We ran SevenNet-0 (machine-learned potential) on Fe8Co in I4/mmm (remark: without LO-TO splitting) and found that its maximum zone-center phonon frequency (no LO-TO splitting) is 281 cm^-1.
We ran r²SCAN on a Co substitutional on Pt in fluorite-type PtIn2 (1 in every 8 substituted) and found that its near-Fermi-level density of states (DOS, window half-width ≈ 0.4 eV) is 0.427 states/eV per atom.
When N substituting for O (4-fold site) in Y6UO12 in R-3 (1 in 24) is calculated with PBEsol, the a is 9.882 Å, the c is 9.323 Å, the ⟨dNN⟩ (dopant site, 4-fold coordination) is 2.286 Å and the relative change in mean atomic volume is 0.253 %.
When CaMg2Pd9 in P4/mmm is calculated with r²SCAN, the a is 4.000 Å and the c is 11.90 Å.
When Fe3PtNi2 in P4/mmm is calculated with HSE06, the near-Fermi-level density of states (DOS, window half-width ≈ 0.2 eV) is 0.372 states/eV per atom, the spin polarization around the Fermi energy is -44.04 % and the largest local spin magnetic moment μ_spin is 3.406 Bohr magnetons.
We ran HSE06 on NiAu2 in I4/mmm (remark: doubtful: it includes the strain energy of another functional's geometry) and found that its formation energy from the elements is 0.14 eV atom⁻¹.
When Li substituting for Ag (12-fold site) in Sr2Pt5Ag5 in Pmmm (1 in 10) is calculated with LDA, the near-Fermi-level density of states (DOS, window half-width ≈ 0.4 eV) is 0.375 states/eV per atom.
When a (001) slab of CsBH4 (cesium tetrahydroborate) (film thickness ~14 Å, plane indexed on the ordered lattice, F replacing the outermost H atoms) is calculated with HSE06, the E_vac − E_VBM is 7.37 eV.
We ran r²SCAN on the C14 Laves phase TiCr2(10-10) surface (8.4 Å thick layer) and found that its WF is 3.99 eV.
We ran PBEsol on UTi2O6 in C2/m and found that its a is 9.901 Å, its cell length b is 3.728 Å and its c is 6.826 Å. Experiment gives it a = 9.813, b = 3.769, c = 6.924 Å (powder X-ray diffraction, on the paper's own axes).
We ran vdW-DF3-opt2 on a (100) film of YPdAs (about 14 Å thick (on the ordered crystal's own axes), with Sc for the outermost Y) and found that its WF is 3.10 eV.
When a Ni substitutional on Cu in YbPdCu4 in F-43m (1 in every 16 substituted) is calculated with r2SCAN+rVV10, the substitution energy E_sub is 0.03 eV.
When a (100) film of ZrRu2Si2 (about 8 Å thick (on the ordered crystal's own axes), with Ni for the outermost Ru) is calculated with PBEsol, the WF is 4.69 eV.
When the Pd2Al(001) surface in I4/mmm (14.8 Å thick layer) is calculated with HSE06 (remark: doubtful: it includes the strain energy of another functional's geometry), the surface formation energy is 1.37 J/m2.
When a P substitutional on C (next to 2 Nb, 2 Ta and 2 Ti) in Ti2TaNbC4 in I4/mmm (1 in every 16 substituted) is calculated with HSE06, the substitution energy E_sub is 1.95 eV.
When the (100) surface of In2Ga3As3Sb2 in Imm2 (4.2 Å film) is calculated with HSE06, the E_vac − E_VBM is 5.41 eV.
We ran HISS on a (110) slab of Ti2NbRu3 (slab thickness ca. 9 Å, Miller indices {110} in the underlying cubic lattice, Ir substitution at the outermost Ru positions) and found that its near-Fermi-level density of states (DOS, window half-width ≈ 0.2 eV) is 0.374 states/eV per atom.
When YScB4 in P6/mmm is calculated with HSE12s, the near-Fermi-level density of states (DOS, window half-width ≈ 0.4 eV) is 0.244 states/eV per atom.
When the Ir6Al2B(111) surface in Fm-3m (13.6 Å thick layer) is calculated with PBEsol, the WF is 5.45 eV.
When a Sb substitutional on Ge in Sc2V2GeSi in P4mm (1 in every 4 substituted) is calculated with PBEsol, the substitution energy E_sub is 0.41 eV.
When the (10-10) facet of Fe2Si (diiron silicide) in P-62m (16.7 Å thick layer) is calculated with r²SCAN, the magnetic moment per atom is 1.48 μB/atom.
When Al2VO5 in Cmcm is calculated with PET-OMat-S (machine-learned potential), the atomic volume is 10.4 Å³ per atom.
When a Zn substitutional on Ga (next to 4 As) in GaAlAsSb in R3m (1 in every 8 substituted) is calculated with r²SCAN, the substitution energy E_sub is 0.42 eV.
We ran HSE06 on a Pb substitutional on Ag in AgCuSn in F-43m (1 in every 8 substituted) and found that its near-Fermi-level density of states (DOS, window half-width ≈ 0.4 eV) is 0.318 states/eV per atom.